1. rutile tin dioxide, (001) in-plane biaxial strain of +3%, no out-of-plane cell relaxation: AM05 hole effective mass (harmonic mean over directions) 1.498 m_0, strain energy 23.28 meV per atom, mean in-plane stress (negative in compression) 9.361 GPa
2. MgZnTe$_{2}$ (space group P$\bar{4}$m2), (001)-plane biaxial strain: +1%: GGA-PBE hole effective mass (harmonic mean over directions) 0.292 m_0
3. diamond (carbon), (001)-plane biaxial strain: -0.8%: GGA-PBEsol hole effective mass (harmonic mean over directions) 0.337 m_0, strain energy 3.614 meV per atom, mean in-plane stress (negative in compression) -9.717 GPa [experiment: C (diamond, Fd-3m): hole mass = 1.1 m_e (single crystal, 1e+16 carriers per cm³, 300 K, type IIb, p-type, optical)]
4. zinc-blende CdTe (space group F-43m), +2.4% biaxial strain in the (001) plane: GGA-PBE hole effective mass (harmonic mean over directions) 0.111 m_0, strain energy 4.591 meV per atom, mean in-plane stress (negative in compression) 0.828 GPa [experiment: unstrained CdTe (F-43m): hole mass = 0.63 m_e]
5. MgZnO$_{2}$ (space group P$\bar{4}$m2), (100)-plane biaxial strain: -1.6%: GGA-PBE hole effective mass (harmonic mean over directions) 0.829 m_0, strain energy 4.342 meV per atom, mean in-plane stress (negative in compression) -3.350 GPa
6. RbN$_{3}$ (rubidium azide) (space group P4/mmm), at a pressure of 4 GPa: r²SCAN (remark: doubtful) hole effective mass (harmonic mean over directions) 1.854 m_0
7. alpha-NaFeO2-type potassium bismuth sulfide: r²SCAN (remark: doubtful) hole effective mass (harmonic mean over directions) 1.677 m_0
8. LiF (space group Fm-3m), +1% biaxial strain in the (111) plane, other dimensions held: revPBE (remark: doubtful) hole effective mass (harmonic mean over directions) 2.362 m_0
9. ZnO (space group F-43m): r²SCAN hole effective mass (harmonic mean over directions) 0.503 m_0 [experiment: ZnO (wurtzite, P63mc): hole mass = 0.59 m_e]
10. BeAl$_{2}$C$_{2}$ (space group P$\bar{3}$m1): GGA-PBEsol hole effective mass (harmonic mean over directions) 0.511 m_0
11. GaBP$_{2}$ (space group P3m1): LDA (remark: doubtful: the gap is so narrow that the bands may be inverted) hole effective mass (harmonic mean over directions) 0.311 m_0
12. AlBN2 (space group P3m1), -1.5% uniaxial strain along [1-100]: PBE+D4 hole effective mass (harmonic mean over directions) 0.843 m_0, strain energy 2.118 meV per atom, uniaxial tensile stress (negative in compression) -5.607 GPa
13. stishovite (silica): GLLB-SC hole effective mass (harmonic mean over directions) 1.275 m_0
14. BeZnS$_{2}$ (space group P$\bar{4}$m2), -3.6% [100] uniaxial strain, lateral dimensions fixed: r²SCAN hole effective mass (harmonic mean over directions) 0.457 m_0
15. Rb2Te (space group Fm-3m), on the lattice of Rb2Se: rSCAN (remark: doubtful) hole effective mass (harmonic mean over directions) 1.888 m_0
16. zinc-blende indium phosphide (space group F$\bar{4}$3m), (001)-plane biaxial strain: +0.75%: vdW-DF-C09 hole effective mass (harmonic mean over directions) 0.089 m_0, strain energy 0.773 meV per atom, mean in-plane stress (negative in compression) 0.622 GPa [experiment: unstrained InP (F-43m): hole mass = 0.6 m_e (298 K, density-of-states)]
17. AlBP2 (space group P-4m2), on the lattice of GaBP2: GGA-PBEsol hole effective mass (harmonic mean over directions) 0.317 m_0
18. AlB$_{2}$N$_{2}$P (space group I$\bar{4}$m2): GGA-PBEsol hole effective mass (harmonic mean over directions) 0.371 m_0, isotropic shear modulus μ (Hill approximation) 166.8 GPa, Young's modulus (Voigt–Reuss–Hill average) 398.1 GPa, C$_{11}$ 471.3 GPa, C$_{12}$ 32.12 GPa
19. SnSiO$_{4}$ (space group I$\bar{4}$): LDA+U (remark: doubtful) hole effective mass (harmonic mean over directions) 4.553 m_0
20. Zn$_{4}$TeSe$_{3}$ (space group P$\bar{4}$3m): GGA-PBEsol hole effective mass (harmonic mean over directions) 0.196 m_0, isotropic shear modulus μ (Hill approximation) 27.51 GPa, Young's modulus (Voigt–Reuss–Hill average) 71.71 GPa, maximum zone-centre phonon frequency ω$_{max}$ of the modelled cell 205.3 1/cm, energy relative to the composition-weighted average of ZnSe and ZnTe in their F$\bar{4}$3m forms 17.71 meV per atom, Poisson's ratio from the Hill-averaged bulk and shear moduli 0.303
21. zinc-blende silicon carbide, at a pressure of 5 GPa: SCAN hole effective mass (harmonic mean over directions) 0.482 m_0 [experiment: SiC (3C, F-43m) at ambient pressure: hole mass = 0.45 m_e]
22. ScAlN$_{2}$ (space group C2/m): BLYP hole effective mass (harmonic mean over directions) 0.484 m_0
23. cubic BAs (space group F-43m): GGA-PBEsol hole effective mass (harmonic mean over directions) 0.234 m_0
24. calcite (calcium carbonate): PW91 hole effective mass (harmonic mean over directions) 2.573 m_0
25. B$_{2}$PSb (space group R3m), uniaxial strain ε = +1.5% along [0001]: r2SCAN+D4 hole effective mass (harmonic mean over directions) 0.244 m_0, strain energy 3.187 meV per atom, uniaxial tensile stress (negative in compression) 4.684 GPa
26. brucite (MgH$_{2}$O$_{2}$): PBE+D3(BJ) hole effective mass (harmonic mean over directions) 1.296 m_0, isotropic shear modulus μ (Hill approximation) 42.67 GPa, Young's modulus (Voigt–Reuss–Hill average) 102.3 GPa, C$_{11}$ 164.3 GPa, C$_{12}$ 46.27 GPa [experiment: shear modulus = 35.8 GPa (Brillouin elastic constants), C11 = 156.7 GPa (brucite, trigonal, single crystal, 300 K, Brillouin scattering), C12 = 44.4 GPa (brucite (CdI2-type, trigonal), single crystal, 300 K, Brillouin spectroscopy)]
27. Pb3CdSe4 (space group R-3m): GGA-PBEsol hole effective mass (harmonic mean over directions) 0.207 m_0, isotropic shear modulus μ (Hill approximation) 24.14 GPa, Young's modulus (Voigt–Reuss–Hill average) 63.60 GPa, C$_{11}$ 87.07 GPa, C$_{12}$ 41.89 GPa
28. alpha-copper gallium oxide, uniaxial strain ε = +1.2% along [0001]: MS2 (remark: doubtful) hole effective mass (harmonic mean over directions) 1.919 m_0
29. Li$_{2}$PdO$_{2}$ (space group Immm): LAK (remark: doubtful) hole effective mass (harmonic mean over directions) 2.383 m_0
30. K2Te (space group Fm-3m): LDA (remark: doubtful) hole effective mass (harmonic mean over directions) 7.158 m_0
31. InGaN$_{2}$ (space group P$\bar{4}$m2): MS2 (remark: doubtful: the gap is so narrow that the bands may be inverted) hole effective mass (harmonic mean over directions) 0.089 m_0
32. B3 beryllium selenide: rSCAN hole effective mass (harmonic mean over directions) 0.368 m_0